* LiS2Sb (Pmmm), at 4 GPa: GGA-PBE electronic density of states near the Fermi level (within about 0.2 eV) 0.345 states/eV per atom, average Fermi velocity 5.293 10⁵ m/s
* CoMgPr4 (F-43m): GGA-PBE formation energy -0.1 eV per atom
* K8SeO3 (Pm-3m): GGA-PBEsol hole effective mass mh* harmonically averaged over directions 4.314 m₀
* Si2Sr (P4132): WC V/N 23 A^3/atom; vs measured: volume = 23.26 Å³/atom (diffraction)
* Fe2CoPt (Pmm2): MACE-MPA-0 (machine-learned potential) (remark: doubtful: it relaxed to a cell whose proportions differ from the given one's by over 8%) V/N 13 A^3/atom
* Sn3SiC2 (P3m1), -2.4% biaxial strain in the (0001) plane: r²SCAN+rVV10 a-axis length 3.172 Å, length of lattice vector c 12.28 Å, mass per unit volume 6.336 g/cm³, mean nearest-neighbour distance 2.113 Å, min. C–1NN distance 1.480 Å, longest C bond length in the first coordination shell 1.480 Å
* CaO6PbTi2 (P4/mmm): LDA V/N 11 A^3/atom
* GeRhSnTe6V, sheet, in-plane εxx = εyy = +1.2%: PBEsol+U net spin moment 0.2 μB per atom
* PbPtAs2 (R3m), at 4 GPa: GGA-PBE V/N 26 A^3/atom
* Mo2ReS8W (Pmm2), uniaxially strained by -1.5% along [001]: PBE+D3(BJ) a-axis length 3.148 Å, b 12.09 Å, length of lattice vector c 5.375 Å, mass per unit volume 6.643 g/cm³, mean nearest-neighbour distance 2.389 Å, min. W–1NN distance 2.390 Å
* Al2GaN4Sc (Cm): AM05 calculated energy band gap 3.0 eV
* demicheleite-(I) (BiIS): AM05 hole effective mass mh* harmonically averaged over directions 0.947 m₀